crystal & symmetry & system & method & result & experiment \\
\hline
PbZr$_3$Ca$_4$O$_{12}$ & Im$\bar{3}$m, No. 229 & - & r2SCAN meta-GGA & lowest optical-branch frequency at the BZ center (negative for an imaginary mode) -236.8 cm^-1; orientationally averaged electronic relative permittivity ε$_r$,∞ 4.263; directionally averaged long-wavelength refractive index 2.065; refractive index difference n$_e$ − n$_o$ 0.000 & - \\
TaZrS3Te & P3m1 & - & r2SCAN+D3(BJ) & ΔE$_f$ -1.24 eV/atom & - \\
Fe$_2$LaGe$_2$ & I4/mmm, No. 139 & +1.6% strain applied along the [100] axis & r2SCAN+SOC & computed bandgap energy 0.00 eV & unstrained Fe2LaGe2 (I4/mmm): band gap 0 eV (a metal, no gap) \\
Ag2InAlTe4 & I-4 & - & PET-OMat-S+D3(BJ) (machine-learned potential) & V/N 31.7 Å³/atom & - \\
Hg$_3$Cd$_2$Se$_5$ & R3m, No. 160 & - & r2SCAN+SOC & computed bandgap energy 0.00 eV & - \\
SnGe & Cm & - & r2SCAN+D3(BJ) & density of states N(E) averaged over approximately E$_F$ ± 0.4 eV 0.033 states/eV per atom & - \\
AgScSeTe & R$\bar{3}$m, No. 166 & 1 GPa & DFT (PBEsol) & V/N 23.5 Å³/atom & - \\
Ga$_3$AlAs$_2$Bi$_2$ & Cmm2, No. 35 & - & PET-OMAD-S (machine-learned potential) & Hill-averaged shear modulus G$_H$ 24.69 GPa; isotropic Young's modulus in the Voigt–Reuss–Hill (VRH) scheme 63.60 GPa; Poisson's ratio (Voigt–Reuss–Hill average) 0.288; polycrystalline P-wave velocity 3.662 km/s; polycrystalline shear wave velocity 1.998 km/s; elastic-constant Debye temperature T$_D$ 221.2 K & - \\